Calculated properties

| Compound | Symmetry | Case | Theory | Average volume per atom [Å³ per atom] | expt. |
|---|---|---|---|---|---|
| monoclinic PdPt4 | C2/m | +0.5% uniaxial strain parallel to [010] | DFT-r2SCAN | 15 | - |
| tetragonal LaCuOS (lanthanum copper oxysulfide) | P4/nmm | - | DFT-r2SCAN | 17 | volume 17.00 Å³/atom (diffraction) |